First-principles data

* K2H6GeO6 (R-3): HSE06+BSE binding energy of the lowest direct exciton 0.889 eV, refractive index at 589 nm with excitons 1.724
* Ba2TiSnO6 (Amm2): HSE06+BSE binding energy of the lowest direct exciton 0.624 eV, refractive index at 589 nm with excitons 2.225
* KAuI2 (C2/m): HSE06+BSE binding energy of the lowest direct exciton 1.617 eV, refractive index at 589 nm with excitons 1.952
* MgInGaO4 (R3m), -3% biaxial strain in the (0001) plane: HSE06+BSE binding energy of the lowest direct exciton 0.433 eV, refractive index at 589 nm with excitons 1.946
* BaMgC2O6 (R-3): HSE06+BSE binding energy of the lowest direct exciton 2.652 eV, refractive index at 589 nm with excitons 1.695; vs lab value: BaMgC2O6 (norsethite, R32): refractive index 1.517 (powder, at 589 nm, along c)
* RbAsCl3F (P1), -4.5% biaxial strain in the (001) plane: HSE06+BSE binding energy of the lowest direct exciton 1.582 eV, energy of the lowest bright exciton 3.293 eV, refractive index at 589 nm with excitons 1.946
* BaCdF4 (Cmc21): HSE06+BSE binding energy of the lowest direct exciton 1.190 eV, energy of the lowest bright exciton 5.093 eV, refractive index at 589 nm with excitons 1.608
* scheelite-type BaWO4 (I41/a), at 3 GPa: HSE06+BSE binding energy of the lowest direct exciton 1.923 eV, energy of the lowest bright exciton 4.768 eV, refractive index at 589 nm with excitons 1.964; vs lab value: BaWO4 (I41/a) at ambient pressure: refractive index 1.84
* NaLi3Be2S4 (Cm): HSE06+BSE binding energy of the lowest direct exciton 0.410 eV, energy of the lowest bright exciton 4.741 eV, refractive index at 589 nm with excitons 2.349
* KCuCl2 (R-3m), +2% biaxial strain in the (0001) plane, other dimensions held: HSE06+BSE binding energy of the lowest direct exciton 2.688 eV, energy of the lowest bright exciton 3.703 eV
* Mg5ZnO6 (P-6m2), at 4 GPa: HSE06+BSE binding energy of the lowest direct exciton 0.623 eV, energy of the lowest bright exciton 4.114 eV, refractive index at 589 nm with excitons 1.808
* CsCaCl3 (P4/mbm): G0W0+BSE binding energy of the lowest direct exciton 1.062 eV, refractive index at 589 nm with excitons 1.700; vs lab value: CsCaCl3 (Pm-3m): refractive index 1.603 (at 589 nm)
* Cs2GeF2Cl4 (I4/mmm), at 2 GPa: HSE06+BSE binding energy of the lowest direct exciton 1.502 eV, energy of the lowest bright exciton 3.447 eV, refractive index at 589 nm with excitons 1.771
* AlSbO4 (aluminum antimonate) (Cmcm), on the lattice of AlAsO4: G0W0+BSE binding energy of the lowest direct exciton 0.510 eV, refractive index at 589 nm with excitons 1.903
* SbPO4 (Cmcm): HSE06+BSE binding energy of the lowest direct exciton 0.691 eV, energy of the lowest bright exciton 4.494 eV, refractive index at 589 nm with excitons 2.102
* Na3TaS4 (sodium tetrathiotantalate) (P-43m): HSE06+BSE binding energy of the lowest direct exciton 2.632 eV, energy of the lowest bright exciton 1.856 eV
* Ca2LaTaO6 (R-3), +0.8% biaxial strain in the (0001) plane: HSE06+BSE (remark: doubtful) binding energy of the lowest direct exciton 0.779 eV, energy of the lowest bright exciton 4.609 eV, refractive index at 589 nm with excitons 2.152
* SrCaO4 (C2/m): G0W0+BSE binding energy of the lowest direct exciton 2.062 eV, refractive index at 589 nm with excitons 1.745
* CsAuO2 (C2/m): HSE06+BSE binding energy of the lowest direct exciton 1.738 eV
* Li6PO5I (F-43m): HSE06+BSE binding energy of the lowest direct exciton 0.945 eV, energy of the lowest bright exciton 5.955 eV, refractive index at 589 nm with excitons 1.840
* S (sulfur) (P3221): HSE06+BSE binding energy of the lowest direct exciton 0.756 eV, energy of the lowest bright exciton 3.090 eV, refractive index at 589 nm with excitons 2.549; vs lab value: S (Fddd): refractive index 2.038 (native sulphur)
* LuVO4 (lutetium orthovanadate) (P2/c): HSE06+BSE (remark: doubtful) binding energy of the lowest direct exciton 0.773 eV, refractive index at 589 nm with excitons 2.479
* MgCN2 (magnesium cyanamide) (R-3m), +1% biaxial strain in the (0001) plane: G0W0+BSE binding energy of the lowest direct exciton 1.363 eV, refractive index at 589 nm with excitons 1.840
* ScZnAlO4 (R3m), -3.6% uniaxial strain along [0001]: HSE06+BSE binding energy of the lowest direct exciton 0.474 eV, energy of the lowest bright exciton 4.702 eV, refractive index at 589 nm with excitons 2.006
* ScNbO4 (Pnc2), on the lattice of AlNbO4: HSE06+BSE binding energy of the lowest direct exciton 0.455 eV, refractive index at 589 nm with excitons 2.407
* LuNbO4 (lutetium niobate) (C2/m): HSE06+BSE (remark: doubtful) binding energy of the lowest direct exciton 0.797 eV, energy of the lowest bright exciton 4.503 eV, refractive index at 589 nm with excitons 2.119
* CaClI (C2/m), +3% uniaxial strain along [001]: G0W0+BSE binding energy of the lowest direct exciton 1.072 eV, refractive index at 589 nm with excitons 1.859
* CaTiF6 (calcium hexafluorotitanate) (Fm-3m), +2% uniaxial strain along [110], other dimensions held: HSE06+BSE binding energy of the lowest direct exciton 3.787 eV, energy of the lowest bright exciton 4.437 eV, refractive index at 589 nm with excitons 1.561
* CaF2 (calcium fluoride) (Fm-3m), +1% biaxial strain in the (110) plane: HSE06+BSE binding energy of the lowest direct exciton 1.318 eV, energy of the lowest bright exciton 8.213 eV, refractive index at 589 nm with excitons 1.573; vs lab value: unstrained CaF2 (Fm-3m): exciton binding energy 1 eV (single crystal, from exciton peak to conduction band bottom, spectra accuracy about 0.6 eV, X-ray emission/quantum yield spectra), refractive index 1.43 (typical value)
* YTaO4 (yttrium tantalate) (I41/amd): HSE06+BSE binding energy of the lowest direct exciton 0.822 eV, energy of the lowest bright exciton 5.483 eV, refractive index at 589 nm with excitons 2.015
* SrHfV2O8 (C2/m), +0.75% uniaxial strain along [001]: HSE06+BSE binding energy of the lowest direct exciton 1.364 eV, energy of the lowest bright exciton 3.446 eV, refractive index at 589 nm with excitons 2.032
* GaBF4 (I-42m): HSE06+BSE binding energy of the lowest direct exciton 1.405 eV, energy of the lowest bright exciton 4.931 eV, refractive index at 589 nm with excitons 1.675